DFT-PBEsol predicts that HfTi$_2$SiO$_8$ in Pmmm has an average volume per atom of 10.3 A^3/atom.
DFT-PBE predicts that CuZn$_2$O$_3$ in P3m1 (ordered P3m1 structure with 17% unlike-atom pairs) has an average volume per atom of 12.2 A^3/atom.
PET-OMat-S (machine-learned potential) predicts that KTlAl$_2$F$_8$ in Cmmm (-1% biaxial strain parallel to (001)) has an average volume per atom of 14.0 A^3/atom.
PET-OMat-S (machine-learned potential) gives ordered Ta$_{0.75}$Nb$_{0.25}$C in Cmmm (under uniaxial strain of +3% in the [001] direction) an average volume per atom of 11.4 A^3/atom.
PBEsol+U gives TiIr$_3$O$_8$ in C2/m an average volume per atom of 10.7 A^3/atom.
RPBE predicts that HfNbCN in R3m (-0.5% uniaxial strain along [0001]) has an average volume per atom of 11.8 A^3/atom.
DFT-PBE gives FeCoPtNi$_5$ in P4/mmm (under uniaxial strain of +2.4% in the [110] direction) an average volume per atom of 11.8 A^3/atom.
DFT-PBE predicts that ordered Ge$_{0.1}$Si$_{0.9}$ in R3m (-0.75% biaxial strain parallel to (0001)) has an average volume per atom of 20.5 A^3/atom.
DFT-PBE gives ScCuCr2S4 in P4/mmm (at 5 GPa) an average volume per atom of 15.7 A^3/atom.
WC gives Mo$_3$Ti$_4$N$_7$ in C2/m an average volume per atom of 9.7 A^3/atom.
DFT (LDA) predicts that AuInSn$_2$ in P$\bar{3}$m1 has an average volume per atom of 24.9 A^3/atom.
DFT-PBEsol gives ordered Ga$_{0.5}$Al$_{0.5}$N in Pm (+2.4% biaxial strain parallel to (010)) an average volume per atom of 11.3 A^3/atom.
SevenNet-l3i5 (machine-learned potential) predicts that TiSiO$_4$ in P2 has an average volume per atom of 17.0 A^3/atom.
Experimentally, Ge (Fd-3m) has a volume of 22.63 Å³/atom (diffraction). DFT-PBEsol predicts that diamond-cubic Ge in Fd$\bar{3}$m has an average volume per atom of 22.9 A^3/atom.
As measured, Ta (P-421m) has a volume of 18.34 Å³/atom (diffraction). DFT (LDA) gives hcp Ta in P6$_3$/mmc an average volume per atom of 17.6 A^3/atom.
AM05 predicts that Li4Fe4As3Bi in P4mm (no spin) has an average volume per atom of 15.0 A^3/atom.